Simulation summary

Crystal & Symmetry & System & Method & Remark & Result & measured \\
\hline
FeNbAs$_2$Cl$_2$ & #187 & (0001) biaxial strain, ε = +1% & vdW-DF-cx & - & volume 18.3 Å³/atom & - \\
MoGeSi & P4mm & - & PBEsol & - & theoretical band gap 0.00 eV & - \\
ordered PbS$_{0.5}$Se$_{0.5}$ & #166 & [1-100] axis strained by -1.5%, remaining dimensions unchanged & PBE & without LO-TO splitting & highest zone-center phonon frequency 186 cm-1 & - \\
SrLu$_2$SnO$_6$ & #155 & - & LAK & doubtful: it includes the strain energy of another functional's geometry & formation energy -3.04 eV/atom & - \\
dihafnium nitride & #136 & (110) biaxial strain, ε = +1.2% & PBEsol & - & lattice constant a 5.302 Å; lattice constant c 3.259 Å; density 13.45 g/cm³; mean distance to the nearest neighbour 2.215 Å; shortest distance from N to its first shell of neighbours 2.198 Å; longest distance from N to its first shell of neighbours 2.249 Å & - \\
Al$_4$N$_3$F$_3$ & #5 & (001) biaxial strain, ε = -1% & PBE & - & hole mass (harmonic mean over directions) 1.913 m_e; energy relative to the unstrained cell 3.136 meV/atom; mean in-plane stress, positive in tension -3.385 GPa & - \\
Ru$_5$Rh & #25 & +1.5% uniaxial deformation along [100] & PBE & - & lattice constant a 2.763 Å; lattice constant b 12.85 Å; lattice constant c 4.701 Å; density 12.10 g/cm³; mean distance to the nearest neighbour 2.647 Å; shortest distance from Ru to its first shell of neighbours 2.634 Å & - \\
ordered ZnS$_{0.6}$Se$_{0.4}$ & #160 & -1.2% uniaxial deformation along [1-100] & LDA & - & theoretical smallest direct gap 1.400 eV & - \\
yttrium orthoaluminate & #140 & - & LDA (VWN) & - & mean electron effective mass 0.63 m_e & - \\
W$_2$VCrN$_4$ & #25 & +2% uniaxial deformation along [100] & optB88-vdW & - & density of states within about 0.4 eV of the Fermi level 0.553 states/eV per atom & - \\
orthorhombic tridymite (SiO2) & C2221 & - & GLLB-SC & - & mean electron effective mass 0.59 m_e & SiO2 (amorphous): electron mass 0.5 m_e (film, tunnelling effective mass, thermally grown thin oxide, Fowler-Nordheim tunnelling) \\
Ni$_3$Zn$_3$Ge$_2$ & #6 & (001) biaxial strain, ε = +1.5% & PBEsol & - & longest distance from Ni to its first shell of neighbours 2.752 Å; strain normal to the (001) plane -1.722 % & - \\
SrPbTi2O6 & Amm2 & -1% biaxial strain in the (001) plane & PBEsol & doubtful & mean electron effective mass 0.74 m_e & - \\
AgAlMn$_2$O$_6$ & #123 & - & MACE-MPA-0 (machine-learned potential) & - & volume 10.6 Å³/atom & - \\
NbNiSi & #216 & (111) biaxial strain, ε = -1.5% & LDA & - & volume 14.2 Å³/atom & - \\
lithium fluoride & #225 & - & LDA & - & volume 7.4 Å³/atom & volume 8.17 Å³/atom (diffraction) \\
PtNiGeSi & #11 & -1.5% uniaxial deformation along [010] & PET-MAD-S 1.6 (machine-learned potential) & - & volume 14.2 Å³/atom & - \\
TlInClBr & #99 & - & PBE0 & - & theoretical smallest direct gap 3.089 eV & - \\
Ga$_2$V$_2$O$_7$ & #227 & - & PBE+U & - & lattice constant a 9.690 Å & - \\
PbSiGe$_2$ & #156 & under 4.5 GPa & PBEsol & - & density of states at the Fermi level 0.225 states/eV per atom; mean Fermi velocity 5.005 10⁵ m/s & - \\
CdInAlO$_4$ & #160 & under 10 GPa & r2SCAN & - & theoretical smallest direct gap 1.637 eV & - \\
MnFe$_3$ & #10 & [001]–[010] shear strain: +2.25% & PBEsol & - & density of states within about 0.2 eV of the Fermi level 1.086 states/eV per atom; mean Fermi velocity 2.646 10⁵ m/s; spin polarisation near the Fermi level 41.94 %; largest spin moment on one atom 2.088 μB; energy relative to the unstrained cell 2.475 meV/atom; shear stress 3.220 GPa & - \\
Ti3NiSi4 & Pm & at 7.5 GPa & PBEsol & - & volume 13.1 Å³/atom & - \\
indium(III) oxide & #148 & - & PBE & - & volume 14.2 Å³/atom & In2O3 (R-3c): volume 12.61 Å³/atom (diffraction) \\